Computed values

Crystal  Space group  System  experimental value  Theory  Remark  Mean atomic volume [A^3/atom]
Zr2CoAuSn2  R3m, rhombohedral  -  -  DFT (PBEsol)  -  20.3
HfTi2Si3  Cmmm  at 12 GPa  -  r2SCAN meta-GGA  -  14.2
Pt5PdGe2Si  Amm2, orthorhombic  -  -  DFT (PBEsol)  -  14.9
YLuCl6  C2, monoclinic  -  -  PBE+D3(BJ)  -  29.5
shandite-type Ni3Pb2Se2  R-3m, rhombohedral  +1.5% biaxial strain parallel to (10-10)  unstrained Ni3Pb2Se2 (R-3m): volume 18.59 Å³/atom (diffraction)  MACE-MPA-0 (machine-learned potential)  -  19.7
Al6Se5S  Cm, monoclinic  -  -  r²SCAN+D3(BJ)  -  24.3
BAl3P2As2  Pmm2  -  -  DFT (PBEsol)  -  19.2
Hg2Zn3SeTe4  Imm2  +3% biaxial strain in the (001) plane  -  Stillinger-Weber (force field)  -  30.0
6H-silicon carbide  P6_3mc, hexagonal  initial symmetry P63mc, configuration 1  volume 10.36 Å³/atom (6-layer polytype, diffraction)  DFT (PBEsol)  -  10.4
SnSiGe2  Pmm2, orthorhombic  at a pressure of 3 GPa  -  PET-MAD-S 1.6 (machine-learned potential)  -  24.0
tetragonal dimanganese antimonide  P4/nmm, tetragonal  -  volume 18.17 Å³/atom (diffraction)  vdW-DF2  not the ground state; doubtful  19.8
Ba2SrHf3O9  P4/mmm, tetragonal  -  -  rSCAN  -  14.2
RbLi6BiO6  R-3m, rhombohedral  -  -  MACE-MPA-0 (machine-learned potential)  -  11.5
hcp Fe  P63/mmc  -  Fe (Im-3m): volume 11.78 Å³/atom (diffraction)  SevenNet-l3i5 (machine-learned potential)  -  10.3
MoNi  R-3m  -  -  DFT (PBEsol)  -  13.1
Cu3Au-type Nb3Si  -  -  volume 18.79 Å³/atom (diffraction)  DFT (PBE)  -  16.8
W3Mo2  Fmmm, orthorhombic  -1% biaxial strain parallel to (001)  -  DFT (PBE)  -  15.8
WCS  C2/m  -  -  PET-MAD-S 1.6 (machine-learned potential)  -  11.7
V2Mo2Ge3Si5  Amm2, orthorhombic  -  -  DFT (PBE)  -  14.0
NbMo3S8  P-6m2  +3% biaxial strain in the (0001) plane  -  PBE+D3(BJ)  -  18.5
YSc4GaN6  P4mm, tetragonal  -2% axial strain in the [001] direction  -  SevenNet-l3i5+D3(BJ) (machine-learned potential)  -  11.5
ruthenium(III) bromide  P6_3/mcm, hexagonal  -  volume 26.69 Å³/atom (293 K, diffraction)  r²SCAN+D3(BJ)  -  26.2
HfZr2GeO8  Amm2, orthorhombic  at a pressure of 3 GPa  -  DFT (PBEsol)  -  10.7
GaAlNP  P3m1, trigonal  +3% axial strain in the [0001] direction  -  DFT-LDA  -  15.0
fcc nickel  -  -  volume 10.94 Å³/atom (293 K, diffraction)  DFT (PBE)  -  10.9
TaMoN2  P-3m1, trigonal  -  -  DFT (PBE)  -  10.5
Hf2Ti3N5  Immm  +0.8% biaxial strain in the (001) plane  -  DFT (PBEsol)  -  10.3
Y4CrGa12  Im-3m, cubic  -  -  DFT (PBE)  -  19.0
Ge5Si3  P3m1, trigonal  +0.5% biaxial strain parallel to (0001)  -  Tersoff (force field)  -  21.8
α-tungsten carbide  -  -  volume 10.32 Å³/atom (diffraction)  LAK  -  10.6
TiSn3O8  Immm  -  -  r2SCAN meta-GGA  -  11.7
rock-salt InSe  Fm-3m  -  -  DFT (PBE)  -  26.0